Calculated properties

Si(100)-(2×1), with one H on each dimer atom, etch step F2(g) → F (on a further Si and a further Si) + F (on its neighbour Si), with the surface's Si-Si parted (the first reaction of F2 near the Si-Si back bond of (*Ge)(*Si)(*SiH)SiH; Ge in place of one of the site's Si neighbours), 1.18 nm² cell by r2SCAN+rVV10 (remark: not checked against measurements) → energy of reaction, separated reactants to product -5.60 eV
NiSi (Pnma), diffusion of interstitial S, at rest S takes a site of Ni and pushes that atom out by PBEsol on rescaled r2SCAN geometries (remark: not checked against measurements; the small cell strains the saddle, raising its energy; an unconverged hop may be higher; a lower path may have been missed) → activation energy for migration along [010] neglecting zero-point energy 1.37 eV, Em along [010] (incl. r2SCAN ZPE) 1.38 eV
molybdenum-doped β-Ga2O3 (C2/m) at a doping level of 6.3×10²⁰ cm⁻³ (1.67% of the gallium sites), periodic array of neutral dopants, site beside 6 O, at the undoped r2SCAN lattice, no spin-orbit coupling by r²SCAN (remark: not checked against measurements) → calculated mean energy of the second-lowest majority-spin impurity band in the gap (above the valence band edge) 2.64 eV, calculated bottom of the second-lowest majority-spin impurity band in the gap (above the valence band edge) 2.60 eV, calculated top of the second-lowest majority-spin impurity band in the gap (above the valence band edge) 2.68 eV, filling of the second-lowest majority-spin impurity band in the gap 100 %, share on Mo of the second-lowest majority-spin impurity band in the gap 79 %, contribution of the neighbors of Mo to the second-lowest majority-spin impurity band in the gap 14 %
Pd2Al3 (P-3m1), jump of one matrix palladium atom into an adjacent vacant palladium site, 4.22 Å jump with fractional vector 1, 1, 0 by r²SCAN (remark: not checked against measurements; the jump passes through an intermediate minimum) → saddle-point energy relative to the initial state 2.40 eV
4H-SiC, W at an interstitial site (W_i), net spin 0 μB at charge +2 and 1 μB at charge +1 by HISS + one-dimensional multiphonon theory with HSE06 coupling (remark: depends on where the coupling is taken; such values missed their lab check badly, and real capture can be far faster) → σp (direct multiphonon, 300 K, q = +1) 1.2e-23 cm²
gaseous MoEtCl4⁺, rearranged, cation of: tetrachloro(ethyl)molybdenum by ωB97M-V//ωB97X-D3(BJ) → lowest-energy spin multiplicity 3
Pca2₁ ZrO2 with 3.12% Ba on cation sites, compensated by vacancies on 1.56% of O sites, (001) film at -3% biaxial strain, one quasi-random Zr31BaO63 cell, single domain, axis 1 the long one and 3 along the polarization as counted from fluorite by r²SCAN (remark: not checked against measurements; functionals disagree widely) → d33,f along the film normal -1.12 pm/V
BaMg2Ge2 (I4/mmm) by r²SCAN → lattice parameter along the a axis 4.664 Å, cell length c 11.368 Å [measured: a = 4.67, c = 11.33 Å (diffraction)]
β-Ga2O3 (C2/m), Sc on Ga's site, octahedral Ga site, neutral, 1e20 defects/cm³, 300 K, relaxation-time approximation by PBEsol (partly with r2SCAN force constants) + T-matrix and Boltzmann transport (remark: the same calculation in r2SCAN missed its lab check) → frequency below which phonons contribute 50% of κL 2.2 THz, phonon mean free path at 50% cumulative thermal conductivity 70 nm
gaseous Fe(CO)3(NMe3)⁺, quartet, cation of: tricarbonyl(trimethylamine)iron by ωB97X-D3(BJ) (remark: a ground state's spin is unsure) → Fe partial atomic charge (Hirshfeld) 0.15 e, Hirshfeld charge on each CO ligand 0.15 e, Hirshfeld charge on the trimethylamine ligand 0.39 e, Hirshfeld atomic spin population of iron 2.75, Hirshfeld spin density on each carbonyl ligand 0.05, Hirshfeld spin population on the trimethylamine ligand 0.09
h-BN (P63/mmc), Zr on B's site by HSE06 (remark: this method missed its lab check on levels) → ZPL energy for hole capture by the 0 charge state 3.69 eV, E_rel (h⁺ capture at q = 0) 0.55 eV, ⟨ħω⟩ (h⁺ capture, initial q = 0) 110 meV, lower bound on the electron–phonon coupling strength (Huang–Rhys S) for hole capture at defect charge 0 5.0, classical energy barrier for hole capture by multiphonon emission at charge 0 4.48 eV, PL peak position for radiative hole capture by the 0 charge state 3.14 eV
uncovered Ru(0001) compared with a SiOCH surrogate, methylated amorphous SiO2 carrying 2.8 Si-bound CH3 and 1.4 OH per nm², initial uptake of tricarbonyl(trimethylenemethane)ruthenium after the inhibitor trimethoxy(propyl)silane (100 Pa; a layer with a one-molecule gap in each cell wherever it stays), precursor at 10 Pa by transition-state theory on optB88-vdW//r2SCAN+rVV10 (no better than guessing on published processes) (remark: r2SCAN+rVV10 missed its lab check on sticking probabilities; first steps on ideal surfaces, not a film's selectivity; one patch of a glass that a learned potential made; the slab may have a lower form; this approach missed its lab check on selectivity; uptake on Ru(0001) may be too high; uptake on SiOCH may be too low) → log10 uptake rate on Ru(0001) minus log10 uptake rate on SiOCH at 150 °C 8.2
clean Si(001)-(2×1) with one Ga atom in the nearest equivalent top-layer site not bonded to the reaction site, reaction PH3(g) → PH2* + H* (dissociative adsorption) at the two atoms of one dimer (bare Si and bare Si), 2.36 nm² cell by transition-state theory on RPBE//r2SCAN+rVV10 (remark: r2SCAN+rVV10 missed its lab check on barriers; the adsorbed state is at another site) → log k (base 10, s⁻¹) referenced to the adsorbed state, T = 400 °C 7.5, log k (base 10, s⁻¹) referenced to the adsorbed state, T = 600 °C 8.6, log k (base 10, s⁻¹) referenced to the adsorbed state, T = 800 °C 9.3, log k (base 10, s⁻¹) referenced to the adsorbed state, T = 1000 °C 9.8
the gas-phase reaction TiI → Ti + I by a collision-limit estimate on ωB97M(2)//PBE0-D3(BJ) (remark: not checked against measurements; a ground state's spin is unsure) → log₁₀ of the upper-bound high-pressure-limit rate coefficient in s⁻¹ at 200 °C -16.2, log₁₀ of the upper-bound high-pressure-limit rate coefficient in s⁻¹ at 300 °C -10.9, log₁₀ of the upper-bound high-pressure-limit rate coefficient in s⁻¹ at 400 °C -7.1
reactant complex (RC) for the ligand-exchange reaction MoO2F2 + AlI3 → MoO2FI + AlFI2 in the gas phase, singlet by ωB97M-V//ωB97X-D3(BJ) (remark: not checked against measurements) → enthalpy change from the free reactants at 298 K -93.1 kJ mol⁻¹
W(110) with adsorbed Si(CH3)3(N(CH3)2) by rev-vdW-DF2 (remark: this method missed its lab check on binding energies) → adsorption Gibbs free energy ΔG_ads(T, p) at T = 200 °C and p = 10 Pa, harmonic approximation 0.29 eV, adsorption Gibbs free energy ΔG_ads(T, p) at T = 300 °C and p = 10 Pa, harmonic approximation 0.59 eV, adsorption Gibbs free energy ΔG_ads(T, p) at T = 400 °C and p = 10 Pa, harmonic approximation 0.88 eV
wurtzite GaN (P63mc), P on N's site next to interstitial N, in its lowest form at each charge by DD-r2SCAN (remark: not checked against measurements) → lowest principal elastic dipole moment at charge 0 (positive sign: defect expands the lattice) 23.4 eV, intermediate eigenvalue of the elastic dipole tensor in charge state 0 (positive for lattice expansion) 26.8 eV, elastic dipole tensor, max. principal value (q = 0, > 0 for expansion) 33.9 eV
gaseous Cr(CO)4, name: tetracarbonylchromium by PBE0-D3(BJ)//ωB97X-D3(BJ) → relative electronic energy of the quintet (singlet = 0) 0.33 eV
polar orthorhombic (Pca21) Hf0.5Zr0.5O2 with Ca on 3.12% of the cation sites and compensating vacancies on 1.56% of the O sites, (001) film at -3% biaxial strain, one quasi-random Zr16Hf15CaO63 cell by r2SCAN+rVV10 → volume per cation 32.36 Å^3, mean polar displacement of the anions from their fluorite sites 0.295 Å, σin-plane, mean (+ tensile, − compressive) -15.0 GPa
clean gold (111) surface, ordered monolayer of the phosphonic acid C18H39O3P (R-PO(OH)2 → RPO3H* + ½ H2, R = octadecyl), 3.92 molecules per nm², 2 per cell by r2SCAN+rVV10 on rev-vdW-DF2 geometries (remark: not checked against measurements; without the herringbone reconstruction) → monolayer formation energy per molecule from the uncoated substrate and the vapor (negative values favorable) -2.02 eV, φ (uncoated substrate) 5.30 eV
InGaZnO4 (P2/m), complex of Al substituting for Ga and the Ga vacancy (Al_Ga–V_Ga), Ga and Zn ordered in rows, charge -2, spin 1/2, about Cs symmetry, nucleus: Zn with 5 O at 1.99 to 2.08 Å, 2.08 Å from the atom with the most spin, mean of 2 alike by HSE06 (remark: the isotropic part lacks core polarization) → a_iso(⁶⁷Zn) -9.68 MHz, ⁶⁷Zn dipolar hyperfine coupling T (A∥ = a_iso + 2T) -0.46 MHz
gas-phase dissociation PtHMe3 → PtHMe2 + CH3 by CCSD(T)//ωB97X-D3(BJ) (remark: not checked against measurements) → bond dissociation energy D_0 1.88 eV
gaseous TiCl2(OSiMe3), name: dichloro(trimethylsiloxo)titanium by ωB97M-V//ωB97X-D3(BJ) (remark: not checked against measurements) → EA_adiab 1.55 eV
surface reaction CH3C(C)NC_ads → CH3CC_ads + CN_ads at the Al/Co-terminated (110) surface of CoAl by harmonic transition-state theory on rev-vdW-DF2 (remark: this method missed its lab check on barriers) → log10 of the site-normalized backward rate constant in s⁻¹ at unit coverages, 300 °C 3.7